Computed values

| formula | space group | case | theory | remark | result | expt. |
|---|---|---|---|---|---|---|
| Mn3CrP4 | Pm | - | PET-OMat-S (machine-learned potential) | - | cell volume per atom 12.2 Å3/atom | - |
| C24H18NPS | P-1 | under an applied pressure of 2 GPa | LDA | - | mh* (harmonic average over directions) 3.425 m_0 | - |
| NbLi3O4 | I4/mmm | - | r²SCAN | - | cell volume per atom 8.9 Å3/atom | NbLi3O4 (C2/m): volume 9.48 Å³/atom (300 K, diffraction) |
| AuTa4 | Fmmm | - | MACE-MPA-0 (machine-learned potential) | - | formation energy from the elements -0.05 eV per atom | - |
| TiAsSe4 | P2/m | - | HSE06+D3(BJ) | doubtful: it includes the strain energy of another functional's geometry | formation energy from the elements -0.60 eV per atom | - |
| CuCa2GaTe4 | I-42m | - | MACE-MPA-0 (machine-learned potential) | - | elastic stiffness c11 31.25 GPa; elastic stiffness c12 25.90 GPa; elastic stiffness c13 27.78 GPa; elastic stiffness c33 43.37 GPa; elastic stiffness c44 -3.66 GPa | - |
| Sn2TaZrS8 | P2/m | +2.4% isotropic strain within the (100) plane | SCAN+rVV10 | - | density of states within about 0.4 eV of the Fermi energy 0.204 states/eV per atom; E_strained − E_unstrained 5.765 meV per atom; average of the two in-plane principal stresses (tension taken as positive) 1.584 GPa | - |
| Ag3NiBa2Si2 | P3m1 | at the lattice parameters of Ba2NiCu3Si2 | r²SCAN | - | mean nearest-neighbour distance 2.648 Å; mean distance between the silver site and the 6 closest atoms 2.597 Å | - |